DFT results

formula, space group, case, functional, remark, result, measured
monoclinic Nb6W, C2/m, -, PET-OMAD-S (machine-learned potential), -, cell volume per atom 17 Å3/atom, -
cubic ordered In0.5Ga0.5P0.25As0.75, F-43m, -, hybrid DFT (HSE06), -, energy relative to the Cmm2 ordering 13.01 meV per atom, -
tetragonal Ag3AsS4, I-42m, -, DFT (PBEsol), -, ΔHf -0.1 eV/atom, -
HfO2, P42/nmc, -0.8% uniaxial strain along [110], hybrid DFT (HSE06), -, cell parameter a 3.545 angstrom; cell length c 5.158 angstrom; volumetric mass density 10.78 g/cm^3; average nearest-neighbor distance ⟨dNN⟩ 2.050 angstrom; shortest bond length from O to its first coordination sphere 2.050 angstrom; distance from O to its farthest first-shell neighbor 2.579 angstrom, unstrained HfO2 (phase not stated): density = 10.108 g/cm³ (X-ray diffraction)
cubic GeLiNbRu, F-43m, constrained to the LiNbRuSi lattice, PET-OMat-S+D3(BJ) (machine-learned potential), -, Voigt–Reuss–Hill shear modulus 99.38 GPa; E_Hill 258.3 GPa; elastic tensor component C11 296.3 GPa; elastic tensor component C12 174.3 GPa; elastic tensor component C44 137.8 GPa; polycrystalline Poisson's ratio ν (Hill average) 0.300, -
tetragonal Hg2S7Zn5, I-4m2, -, DD-PBE0, -, calculated VBM–CBM gap 1.8 eV, -
tetragonal ordered YAs0.5P0.5, P4/mmm, -, SevenNet-0 (machine-learned potential), -, ΔHf -1.6 eV/atom, -
tetragonal Al4Ge2NiSc2, I4/mmm, -, DFT (r2SCAN), -, cell parameter a 4.027 angstrom; cell length c 18.71 angstrom; volumetric mass density 4.399 g/cm^3; average nearest-neighbor distance ⟨dNN⟩ 2.544 angstrom, -
tetragonal Al2Cu4NbTi, P4/mmm, "+2% biaxial strain parallel to (001), zero out-of-plane strain", DFT (PBEsol), -, calculated VBM–CBM gap 0.0 eV, -
rhombohedral OSc2Zn, R-3m, -, r2SCAN+rVV10, -, cell volume per atom 15 Å3/atom, -
rhombohedral MgO8Pd4, R-3m, "+1.2% shear, axes [11-20] and [1-100]", DFT (r2SCAN), "doubtful: the cells may differ in a second way, such as a distortion that only some of them made, so their differences needn't come from the stated change", DOS near EF (about ±0.4 eV) 0.484 states/eV per atom, -
tetragonal GaMnSr, P4/nmm, -, SevenNet-0 (machine-learned potential), -, elastic tensor component C44 15.47 GPa; polycrystalline Poisson's ratio ν (Hill average) 0.329; isotropic aggregate VP 3.154 km/s; transverse elastic wave velocity in the polycrystal 1.591 km/s; θD from elastic constants 181.6 K, -
monoclinic ordered W0.25Mo0.75, P2/m, uniaxially strained by -0.75% along [001], DFT (r2SCAN), -, distance from Mo to its farthest first-shell neighbor 2.748 angstrom; mean ε_trans 0.219 %, -
L10 MnPt, -, -, DFT (PBEsol), "doubtful: the run may have ended in a false, metastable or unconverged electronic or spin state", cell parameter a 2.741 angstrom; cell length c 3.714 angstrom; volumetric mass density 14.88 g/cm^3; average nearest-neighbor distance ⟨dNN⟩ 2.684 angstrom, "a = 2.726, c = 3.712 Å (diffraction)"
orthorhombic BiF3, Cmcm, -, evGW0@PBEsol, -, strong-absorption onset (α = 10 μm⁻¹) 7.724 eV; extinction coefficient k at 589 nm 0.000, -
C40 VSi2, P6222, -, WC, -, calculated VBM–CBM gap 0.0 eV, "band gap = 0 eV (a metal, no gap)"
Ta8CoPd3, P4/mmm, -, DFT (PBEsol), -, DOS near EF (about ±0.4 eV) 0.847 states/eV per atom, -
SnZnSe2, P3m1, at 4 GPa, PET-OMAD-S+D3(BJ) (machine-learned potential), -, cell volume per atom 23 Å3/atom, -
trigonal ordered Cd0.5Mg0.5Se0.75Te0.25, P3m1, -, DFT (PBEsol), -, ΔHf -0.8 eV/atom, -
Rh4Pt6NiRu, P-1, on the lattice of Rh4Co6NiRu, hybrid DFT (HSE06), -, DOS near EF (about ±0.4 eV) 0.854 states/eV per atom, -
PbSb2O6, P-31m, at 7.5 GPa, DFT (r2SCAN), -, cell parameter a 5.274 angstrom; cell length c 5.133 angstrom; volumetric mass density 7.344 g/cm^3; average nearest-neighbor distance ⟨dNN⟩ 2.037 angstrom; shortest bond length from Pb to its first coordination sphere 2.486 angstrom; distance from Pb to its farthest first-shell neighbor 2.486 angstrom, "PbSb2O6 (hexagonal, P-31m) at ambient pressure: a = 5.298, c = 5.375 Å (X-ray diffraction)"
orthorhombic B2Fe5Zr, Immm, -, MS-B86bl, -, DOS near EF (about ±0.2 eV) 0.480 states/eV per atom; spin polarisation near the Fermi level -11.07 %; maximum atom-resolved spin moment 2.150 μ_B, -
tetragonal NiPt5Zn4, P4/mmm, -, PET-OMat-S (machine-learned potential), -, Voigt–Reuss–Hill shear modulus 61.00 GPa; E_Hill 164.2 GPa; elastic tensor component C11 277.4 GPa; elastic tensor component C12 109.1 GPa; elastic tensor component C13 156.6 GPa; elastic tensor component C33 206.0 GPa, -
orthorhombic AlTa5, Cmmm, uniaxially strained by +1.5% along [010], MACE-MPA-0 (machine-learned potential), -, strain energy 1.935 meV per atom; uniaxial tensile stress (negative in compression) 2.345 GPa, -
monoclinic ordered Hf2Zr0.5Ti0.5N2O3, Cm, under 2 GPa, DFT (PBEsol), -, cell volume per atom 13 Å3/atom, -
tetragonal NbPSe2Sr, P4/mmm, -, MS-PBEl, -, ΔHf -0.8 eV/atom, -
Sn3In6Te11Se, Cm, -, r2SCAN+rVV10, -, average distance from the In site to its 6 nearest neighbors 3.018 angstrom, -
rhombohedral La2MgO6Si, R-3, -, hybrid DFT (HSE06), -, calculated minimum direct band gap 5.784 eV; hole effective mass (harmonic mean over directions) 1.720 m0, -
monoclinic C14H4Te12, P2_1, -, mTASK, -, electron effective mass m* 2.86 m0, -
Ni2Ge, Pnma, -, AM05, -, DOS near EF (about ±0.4 eV) 0.467 states/eV per atom, -
Mg2Au3Ag4, C2/m, at 5 GPa, MS-PBEl, -, cell volume per atom 16 Å3/atom, -
monoclinic Ba2OS, Cc, -, hybrid DFT (HSE06), -, cell volume per atom 29 Å3/atom, -